DFT results

Calculations on CoAlO3 [R-3] with DFT-PBEsol (remark: doubtful) yield a theoretical lowest direct bandgap of 1.168 eV.
In experiments on RuGe (P213), the band gap is 0.15 eV (B20 cubic, ceramic, electrical resistivity). Calculations on B20 RuGe with HSE03 (remark: doubtful: the step to a band edge, which was taken from another method's bands, may not hold here) yield a theoretical lowest direct bandgap of 0.490 eV.